Calculations on HfW<sub>3</sub> (P4/mmm, tetragonal) with HSE yield a V/N of 16.8 Å³ per atom.
Calculations on La<sub>2</sub>RhSe (R-3m, rhombohedral) with LDA yield a V/N of 26.0 Å³ per atom.
In experiments on unstrained NiP2 (C2/c), the volume is 14.59 Å³/atom (diffraction). Calculations on monoclinic nickel diphosphide (+1.5% (010) biaxial strain) with GGA-PBEsol yield a V/N of 14.5 Å³ per atom.
Calculations on Y<sub>3</sub>PtNi<sub>2</sub> (P4/mmm, tetragonal) with MACE-MPA-0 (machine-learned potential) yield a V/N of 20.2 Å³ per atom.
With r²SCAN+rVV10, we obtain for GeAs4STe6 (P-3m1) a V/N of 26.8 Å³ per atom.
Calculations on Rb3TeF (Pm-3m) (+2% biaxial strain in the (001) plane) with LDA yield a V/N of 31.6 Å³ per atom.
Calculations on YAlF<sub>6</sub> (Fm-3m, cubic) with GGA-PBEsol yield a V/N of 15.7 Å³ per atom.
Calculations on C<sub>2</sub>F<sub>6</sub>S (P2<sub>1</sub>/m, monoclinic) (under 2 GPa pressure) with r²SCAN+D3(BJ) yield a V/N of 11.9 Å³ per atom.
With N12, we obtain for MgGaAlS<sub>3</sub>Te (P1, triclinic) a V/N of 24.1 Å³ per atom.
Calculations on Ag<sub>2</sub>HgSiSe<sub>2</sub>Te<sub>2</sub> (Fmm2, orthorhombic) with PET-OMAD-S (machine-learned potential) yield a V/N of 27.9 Å³ per atom.
With LDA, we obtain for LaCl<sub>2</sub>Br (R-3m, rhombohedral) a V/N of 25.9 Å³ per atom.
With GGA-PBEsol, we obtain for In2Al5Sb7 (I-4m2) a V/N of 30.6 Å³ per atom.